zinc-blende gallium antimonide (F-43m) | rev-vdW-DF2 (remark: without LO-TO splitting) | highest zone-center phonon frequency 206 cm-1; vs lab value: highest zone-centre phonon = 226 cm⁻¹ (by Raman scattering, on a bulk sample)
MnCdSeTe (R3m), +2% uniaxial strain along [0001] | PBEsol (remark: not the ground state) | mean transverse strain -0.586 %
TaTiO₄ (Pmn2₁), on the lattice of TiVO4 | vdW-DF | net magnetic moment 0.07 μB/atom
AuCuNiSn (Pmn21) | rev-vdW-DF2 | density of states within about 0.2 eV of the Fermi level 0.443 states/eV per atom